DFT results

Calculations on 27R-SiC (space group R3m) (+3% uniaxial strain along [1-100], other dimensions held) with HSE06 yield a lowest optical phonon at the zone centre (negative if imaginary) of 101.5 cm⁻¹.
With PBEsol, we obtain for trigonal Cd1 Na2 S2 (space group P3m1, No. 156) a volume of 21.8 Å³/atom.
With r²SCAN+D3(BJ)-ATM, we obtain for monoclinic aluminum orthoarsenate (space group P2/c, No. 13) a hole mass (harmonic mean over directions) of 1.728 m_e.
With LDA, we obtain for trigonal As2 Ru3 (space group P-3m1, No. 164) (remark: doubtful: it includes the strain energy of another functional's geometry) a formation energy of 0.06 eV/atom.
With r²SCAN+D3(BJ), we obtain for monoclinic S2 Se2 Ti1 Zr1 (space group P2/m, No. 10) (remark: doubtful: the cell and its end members may not have kept one structure) an energy of mixing from ZrTiS4 and ZrTiSe4 in the P2/m structure of 11.70 meV/atom.
With AM05, we obtain for Pb2Zn3CdO6 (space group C2) an electron effective mass of 0.93 m_e.
With PET-OMat-S (machine-learned potential), we obtain for hexagonal Ni1 P1 Ti1 (space group P-6m2, No. 187) a shear modulus (Hill average) of 81.28 GPa, a Young's modulus (Hill average) of 210.4 GPa, an elastic constant C11 of 323.0 GPa, an elastic constant C12 of 176.1 GPa, an elastic constant C13 of 102.2 GPa and an elastic constant C33 of 202.2 GPa.
Calculations on monoclinic As1 Ba4 Br2 Rh1 (space group P2/m, No. 10) with PBEsol (remark: doubtful) yield a hole mass (harmonic mean over directions) of 1.077 m_e.
With PBEsol, we obtain for Ca2La2Ir (space group P4/mmm) a bulk modulus of 43 GPa.
With optB88-vdW, we obtain for VPd3Se4 (space group P-43m) (remark: without LO-TO splitting) a highest zone-center phonon of 291 cm-1.
Calculations on rhombohedral zirconium(IV) selenide (space group R-3m, No. 166) with TASK yield a computed band gap of 1.08 eV. As measured, ZrSe2 (P-3m1) has a band gap of 1.18 eV.
Calculations on Hf2Sn (space group I4/mcm) with PBEsol yield a volume of 21.6 Å³/atom.
With PET-OMAD-S (machine-learned potential), we obtain for rhombohedral Ca2 I1 Sb1 (space group R-3m, No. 166) a volume of 33.3 Å³/atom.
Calculations on hexagonal Sb3 Y1 Zn3 (space group P63/mmc, No. 194) with SevenNet-0 (machine-learned potential) yield an elastic constant C44 of 12.70 GPa, a Poisson's ratio (Hill average) of 0.374, a longitudinal speed of sound in a polycrystal of 3.352 km/s, a transverse speed of sound in a polycrystal of 1.503 km/s and an elastic Debye temperature of 168.5 K.
With PBEsol, we obtain for rhombohedral gallium mononitride (space group R3m, No. 160) (+1.6% isotropic strain within the (0001) plane) a volume of 11.7 Å³/atom. When unstrained GaN (P63mc) is measured, the volume is 11.52 Å³/atom (diffraction).
Calculations on trigonal S5 Te3 Ti4 (space group P3m1, No. 156) with rVV10 yield a lowest optical phonon at the zone centre (negative if imaginary) of 14.59 cm⁻¹.
Calculations on rhombohedral S1 Te4 Zn5 (space group R3m, No. 160) (strained +1.12% in shear between [11-20] and [0001]) with r²SCAN (remark: without LO-TO splitting) yield a highest zone-center phonon of 306 cm-1.
With LDA, we obtain for orthorhombic Ag1 Sn2 Te3 (space group Immm, No. 71) (uniaxially strained by +3% along [010]) a volume of 28.1 Å³/atom.
Calculations on Mg3ZnSe4 (space group R-3m) (at 2.5 GPa) with HSE06 yield a computed band gap of 1.79 eV.
With PET-MAD-S 1.6 (machine-learned potential), we obtain for cubic Au1 Zn1 (space group P213, No. 198) a volume of 15.9 Å³/atom. Experimentally, Au1 Zn1 (Pm-3m) has a volume of 15.58 Å³/atom (diffraction).
Calculations on Rh2Sb (space group Fm-3m) with r²SCAN yield a lattice constant a of 5.994 Å, a density of 10.10 g/cm³ and a mean distance to the nearest neighbour of 2.596 Å.
With LAK, we obtain for tetragonal Hf1 N3 Nb1 Ti1 (space group I4mm, No. 107) a density of states within about 0.2 eV of the Fermi level of 0.309 states/eV per atom.
Calculations on FeCuS (space group P4/nmm) with MS-B86bl yield a density of states within about 0.2 eV of the Fermi level of 0.444 states/eV per atom.
Calculations on tetragonal Au1 Nb1 Ti2 (space group P4/mmm, No. 123) (using the Zr2NbAu cell parameters) with HSE06 (remark: doubtful; without LO-TO splitting) yield a highest zone-center phonon of 214 cm-1.
With BLYP, we obtain for Rb2AuCl (space group R-3m) a volume of 43.8 Å³/atom.
With r²SCAN, we obtain for CdZn3Se3Te (space group P3m1) (remark: without LO-TO splitting) a highest zone-center phonon of 228 cm-1.
With B3PW91, we obtain for GaIn3As3Sb (space group P3m1) (remark: doubtful: the run may have ended in a false, metastable or unconverged electronic or spin state) a computed smallest direct gap of 0.486 eV.
Calculations on tetragonal Al1 Ba1 Cu1 Si2 (space group I-4m2, No. 119) with SG4 yield an elastic constant C33 of 132.8 GPa, an elastic constant C44 of 47.28 GPa, a Poisson's ratio (Hill average) of 0.259, a longitudinal speed of sound in a polycrystal of 5.370 km/s, a transverse speed of sound in a polycrystal of 3.061 km/s and an elastic Debye temperature of 378.9 K.
With WC, we obtain for triclinic Cs1 S3 Si1 (space group P-1, No. 2) (uniaxially strained by -0.75% along [100]) a computed band gap of 2.22 eV.
Calculations on tetragonal Al1 Mg2 Na1 S4 (space group I-42m, No. 121) (-2.4% isotropic strain within the (100) plane) with r²SCAN yield a lowest optical phonon at the zone centre (negative if imaginary) of 113.6 cm⁻¹, a mean electronic relative permittivity of 3.772 and a long-wavelength refractive index (mean over directions) of 1.942.
With BLYP, we obtain for cubic CsCdCl3 (space group Pm-3m) (+1.5% biaxial strain in the (001) plane) (remark: without LO-TO splitting) a highest zone-center phonon of 201 cm-1.
With PBEsol, we obtain for tetragonal C1 Pb2 (space group I-4m2, No. 119) (remark: without LO-TO splitting) a highest zone-center phonon of 520 cm-1.